| Crystal | Symmetry | Case | Functional | Remark | Result | experiment |
|---|---|---|---|---|---|---|
| hexagonal Pt<sub>6</sub>TiSi<sub>2</sub> | #174 | -3% (0001) biaxial strain, out-of-plane dimension fixed | PBE | - | density of electronic states g(E) within roughly 0.2 eV on either side of the Fermi level 0.213 states/eV per atom; elastic strain energy 43.93 meV atom⁻¹; ⟨σ<sub>∥</sub>⟩ (tension positive) -16.68 GPa | - |
| monoclinic MoZr<sub>2</sub>Se<sub>6</sub> | #12 | - | PET-OMat-S (machine-learned potential) | not the ground state; doubtful: it includes the strain energy of another functional's geometry | formation enthalpy -0.98 eV/atom | - |
| trigonal Sc<sub>3</sub>C<sub>2</sub>I | #164 | fixed Y<sub>3</sub>C<sub>2</sub>I cell | PBE | - | m<sub>e</sub>* 0.74 m_e | - |
| double perovskite strontium magnesium tungstate | #87 | -3.6% (001) biaxial strain, out-of-plane dimension fixed | PBE | without LO-TO splitting | ω<sub>max</sub>(Γ) 871 1/cm | unstrained Sr2MgWO6 (I4/m): highest zone-centre phonon = 857 cm⁻¹ (powder, Raman) |
| tetragonal ordered InP<sub>0.5</sub>As<sub>0.5</sub> | #115 | - | PBEsol | - | volume per atom 26.6 Å^3/atom | - |
| cubic RuWMo<sub>2</sub> | #225 | - | PBE | - | bulk modulus K 274 GPa | - |
| tetragonal ZrTaCoSi<sub>2</sub> | #119 | - | PBE | - | volume per atom 16.0 Å^3/atom | - |
| monoclinic ordered Ge<sub>0.75</sub>Si<sub>0.25</sub>O<sub>2</sub> | #3 | +1% equibiaxial strain in (001) | r2SCAN | - | m<sub>e</sub>* 0.28 m_e | - |
| Pb2HfNbO6 | P4/mmm | (100) biaxial strain, ε = +0.75% | PBEsol | - | elastic strain energy 1.616 meV atom⁻¹; ⟨σ<sub>∥</sub>⟩ (tension positive) 2.798 GPa | - |
| SiAl2 | P-3m1 | on the lattice of GaAl2 | PBEsol | - | density of electronic states g(E) within roughly 0.2 eV on either side of the Fermi level 0.417 states/eV per atom | - |
| monoclinic GST225 | #8 | - | PBEsol | - | volume per atom 29.9 Å^3/atom | - |
| forsterite (dimagnesium silicate) | #62 | pressurized to 3 GPa | PBEsol | - | static dielectric constant ε<sub>0</sub> 6.8 | Mg2SiO4 (Pnma) at ambient pressure: static permittivity = 6 (ceramic, at 1 MHz, bulk density 2.8 g/cm3) |
| HfWTi2O8 | Imm2 | -2.4% uniaxial strain along [010], other dimensions held | r2SCAN | doubtful: the average over energy may be far from the value at the Fermi level itself, and can even change the other way | density of electronic states g(E) within roughly 0.4 eV on either side of the Fermi level 0.274 states/eV per atom; spin polarization P close to the Fermi level 71.67 % | - |
| cubic titanium monosilicide | #225 | - | PBEsol | - | bulk modulus K 123 GPa | - |
| rhombohedral BaNi<sub>2</sub>P<sub>2</sub>O<sub>8</sub> | #148 | - | PBEsol | - | magnetic moment 0.00 μB/atom | - |
| MoSSe | P-3m1 | +4.5% uniaxial strain along [0001], other dimensions held | PBE+D3(BJ) | - | static dielectric constant ε<sub>0</sub> 12.9 | - |
| trigonal ordered Cd<sub>0.5</sub>Zn<sub>0.5</sub>S<sub>0.5</sub>Se<sub>0.5</sub> | #156 | -2.4% uniaxial deformation along [0001] | r2SCAN | - | volume per atom 23.7 Å^3/atom | - |
| AuVO2 | R-3m | - | PBE+U | - | calculated band-gap energy 0.00 eV | - |
| C15 CaAl2 | Fd-3m | - | MACE-MPA-0 (machine-learned potential) | - | bulk modulus K 57 GPa | bulk modulus = 47 GPa |
| Sc5AlN6 | P31m | - | PET-OMat-S+D3(BJ) (machine-learned potential) | - | volume per atom 12.7 Å^3/atom | - |
| ferroelectric lithium metaniobate | - | - | PBEsol | - | unit-cell edge length a 5.133 Å; c 13.81 Å; ρ 4.674 g cm⁻³; average nearest-neighbor distance 1.917 Å; min. Nb–1NN distance 1.884 Å; longest Nb–X distance (X = first-shell neighbor) 2.111 Å | a = 5.147, c = 13.856 Å (trigonal R3c, 298 K), density = 4.64 g/cm³ (298 K) |
| hexagonal tin(IV) oxide | #186 | +4.5% equibiaxial strain in (0001) | PBE+D3 | - | elastic strain energy 43.06 meV atom⁻¹; ⟨σ<sub>∥</sub>⟩ (tension positive) 10.83 GPa | - |
| rhombohedral ordered NaTa<sub>0.5</sub>Nb<sub>0.5</sub>O<sub>3</sub> | #146 | - | PBE | doubtful: it includes the strain energy of another functional's geometry | formation enthalpy -2.57 eV/atom | - |
| rhombohedral ZnZrI<sub>6</sub> | #146 | under +3% shear between [11-20] and [1-100] | HSE06@PBE | - | calculated minimum vertical band gap 2.531 eV | - |